A Mo dopant on a Nb site (Mo_Nb) in tetragonal PNbS4 [I-4, tetragonal] (1 in 8) was studied in DFT-PBEsol (remark: doubtful), where its net spin moment of the cell equals 1 μB.
Within PET-OMat-S (machine-learned potential), orthorhombic Cu3AsS4 is found to have a volume of 18.6 Å³/atom. Measurements on it find a volume of 18.46 Å³/atom (diffraction).
The (010) surface of ZrTiW2N2 [Amm2] (10.6 Å film) was studied in DFT-r2SCAN (remark: doubtful: it includes the strain energy of another functional's geometry), where its surface energy equals 2.38 J/m2.
A (10-10) thin film of indium nitride (about 12 Å thick, with Ga for the outermost In) was studied in DFT-r2SCAN, where its ionization energy equals 5.58 eV.
Within rev-vdW-DF2, hexagonal boron arsenide [P-6m2, hexagonal] is found to have a calculated widest gap near the Fermi level of 0.506 eV and a calculated gap between filled and empty levels of 0.506 eV. When BAs (cubic, F-43m) is measured, the band gap is 1.81 eV.
A neutral Pb-on-Te antisite (site 3 of 3) in Pb2SeTe [Pm] (24-atom cell) was studied in DFT-PBE (remark: doubtful: the moment doesn't fit the electron count, so bands are partly filled on this k-mesh), where its net spin moment of the cell equals 1.357 μB and its largest spin moment on one atom equals 0.235 μB.
Neutral antisite As on the Fe sublattice (As_Fe) in tetragonal KFe2As2 [I4/mmm, tetragonal] (25-atom cell) was studied in DFT (LDA), where its mean outward shift of the defect site's first shell of neighbours equals 0.324 Å and its largest shift of a host atom equals 0.330 Å.
Within DFT-PBE, Y2ScGaN4 [C2/m] (remark: doubtful: it includes the strain energy of another functional's geometry) is found to have an energy of formation of -1.22 eV/atom.
Within PET-MAD-S 1.6 (machine-learned potential), Ga7AlSbP2As5 [Pm] is found to have a volume of 22.9 Å³/atom.
A neutral As vacancy (V_As) (next to 1 Cd, 4 Mg and 2 Zn) in triclinic Mg4CdZnAs4 [P1, triclinic] (30-atom cell) was studied in DFT-PBEsol, where its mean outward shift of the defect site's first shell of neighbours equals -0.111 Å and its largest shift of a host atom equals 0.752 Å.
Bi2InSbTe6 [Cm] was studied in PBE+D3(BJ), where its lattice constant a equals 20.11 Å, its lattice constant b equals 4.336 Å, its lattice constant c equals 7.474 Å, its density equals 7.294 g/cm³, its mean distance to the nearest neighbour equals 3.015 Å and its β of the conventional cell equals 97.21 °.
Within HSE06@PBE, trigonal LuYO3(11-20) [P3m1, trigonal] (5.4 Å film) is found to have an electron affinity of 1.51 eV.
Neutral Cu at an interstitial site (Cu_i) in trigonal GaB2As3 [P3m1, trigonal] (24-atom cell) was studied in DFT-r2SCAN, where its calculated gap between filled and empty levels equals 0.000 eV.
Within HSE06@PBE, a neutral Pb vacancy (V_Pb) in rhombohedral lead fluoride [R-3m, rhombohedral] (under -3% of biaxial strain in the (111) plane, 24-atom cell) is found to have a calculated widest gap near the Fermi level of 3.057 eV and a calculated gap between filled and empty levels of 2.156 eV. In experiments on undoped PbF2 (Fm-3m), the band gap is 5.84 eV (298 K, reflectance).
A neutral Te vacancy (V_Te) (site 3 of 4) in trigonal W3MoS4Te4 [P3m1, trigonal] (36-atom cell, from the pure elements) was studied in rev-vdW-DF2, where its defect formation energy equals 2.08 eV.
A neutral Cu vacancy (V_Cu) in orthorhombic copper gallium sulfide [Pmn21, orthorhombic] (32-atom cell, from the pure elements) was studied in DFT-r2SCAN, where its defect formation energy equals 0.47 eV.
Within PBE0@PBE, orthorhombic BAlN2(100) [Pmn21, orthorhombic] (4.2 Å film) is found to have an ionization energy of 6.49 eV.
Within DFT-r2SCAN, a (110) slab of orthorhombic tridymite (silica) [C2221, orthorhombic] (4.4 Å film) is found to have an ionization energy of 8.75 eV. Measurements on SiO2 (amorphous) find an ionisation energy of 9.4 eV.
Within PET-MAD-S 1.6 (machine-learned potential), InWO3 [Pm-3m] is found to have a bulk modulus of 223 GPa.
Within DFT (LDA), cubic ZnSb2(001) [Pa-3, cubic] (13.1 Å film) is found to have a work function of 4.79 eV.
C54 titanium digermanide(100) (6.2 Å film) was studied in DFT-PBE, where its work function equals 3.82 eV.
tetragonal SnCuO2 [P4mm, tetragonal] was studied in r2SCAN+D3(BJ) (remark: doubtful: it includes the strain energy of another functional's geometry), where its energy of formation equals -0.87 eV/atom.
The (110) surface of TiWGe2Si2 [F222] (8.2 Å film) was studied in DFT-r2SCAN, where its work function equals 4.27 eV.
Within DFT-PBE, the (100) surface of TiVO4 [I-4m2] (3.8 Å film) is found to have a density of states within about 0.2 eV of the Fermi level of 0.572 states/eV per atom, a spin polarisation near the Fermi level of 77.70 % and a largest spin moment on one atom of 0.496 μB.
orthorhombic Lu2SO2 [Ima2, orthorhombic] was studied in DFT-PBEsol, where its volume equals 16.0 Å³/atom.
Within DFT-PBEsol, neutral antisite Ga on the As sublattice (Ga_As) in trigonal Ga2NAs [P3m1, trigonal] (36-atom cell, from the pure elements) is found to have a defect formation energy of 0.71 eV.
Within DFT-PBE, monoclinic hafnium oxide(001) (5.2 Å film) is found to have a surface energy of 1.33 J/m2.
Within r2SCAN+D4, substitutional Ag (Ag_Au) in fcc gold (1 in 27) (remark: doubtful) is found to have a density of states within about 0.4 eV of the Fermi level of 0.327 states/eV per atom.
monoclinic Ti2CoCu [P21/m, monoclinic] was studied in DFT (LDA), where its shortest distance between two atoms equals 2.326 Å.
triclinic La8O4Se3S5 [P1, triclinic] was studied in DFT-PBE (remark: doubtful: it includes the strain energy of another functional's geometry), where its energy of mixing from La2OSe2 and La2OS2 in the P21/c structure equals 9.370 meV/atom.
Within DFT-PBEsol, a neutral N interstitial in Ti2HfCN2 [P-3m1] (24-atom cell) is found to have a largest shift of a host atom of 0.205 Å.
wurtzite gallium phosphide(10-10) (10.1 Å film) was studied in DFT-PBE, where its ionization energy equals 5.26 eV. When GaP (F-43m) is measured, the ionisation energy is 6 eV (approximate).